Volume, by material and method

SrUO2(SeO3)2 (P-1). Calculations give 15.84 Å³/atom with HSE06+D3 and 16.49 Å³/atom with r2SCAN. Measurements give 16.19 Å³/atom (diffraction).

Te3SeO8 (P-1). Calculations give 14.71 Å³/atom with r2SCAN+D4, 14.57 Å³/atom with r2SCAN+rVV10 and 14.38 Å³/atom with HSE06+D3. In the lab it is 14.64 Å³/atom (diffraction).

Cu6Fe2SnS8 (P-4m2). Calculations give 17.93 Å³/atom with r2SCAN and 18.16 Å³/atom with PBE. In the lab it is 18.22 Å³/atom (diffraction).

Ba3Ge2B6O16 (P-1). Calculations give 11.85 Å³/atom with PBEsol, 12.52 Å³/atom with PBE and 11.9 Å³/atom with r2SCAN. Measurements give 11.74 Å³/atom (293 K, diffraction).

C10H8F3NO (P-1). Calculations give 9.31 Å³/atom with r2SCAN+rVV10. Experiment gives 10.44 Å³/atom (273 K, diffraction).

C18H22Br4Hg2S2 (P-1). Calculations give 12.07 Å³/atom with r2SCAN+rVV10. Experiment gives 12.64 Å³/atom (293 K, diffraction).

trippkeite CuAs2O4. Calculations give 16.93 Å³/atom with PBE, 14.85 Å³/atom with PBEsol and 14.93 Å³/atom with r2SCAN. Measurements give 14.65 Å³/atom (diffraction) and 14.69 Å³/atom (diffraction).

Eu2IrGa3 (P63/mmc). Calculations give 19.82 Å³/atom with r2SCAN and 20.9 Å³/atom with PBE+U. Experiment gives 20.23 Å³/atom (293 K, diffraction).

tetragonal AgO. Calculations give 14.15 Å³/atom with PBE, 13.44 Å³/atom with r2SCAN and 13.16 Å³/atom with PBEsol. Experiment gives 13.31 Å³/atom (diffraction).

ErNiSi2 (Cmcm). Calculations give 15.63 Å³/atom with r2SCAN+rVV10 and 15.76 Å³/atom with r2SCAN. Experiment gives 15.99 Å³/atom (295 K, diffraction).

NaPdPS4 (I4/mcm). Calculations give 23.1 Å³/atom with PBEsol, 23.85 Å³/atom with r2SCAN and 24.54 Å³/atom with HSE06. Experiment gives 23.33 Å³/atom (diffraction).

Ba2PCl (R-3m). Calculations give 35.95 Å³/atom with PBE, 35.69 Å³/atom with HSE06 and 33.92 Å³/atom with PBEsol. In the lab it is 35.15 Å³/atom (diffraction).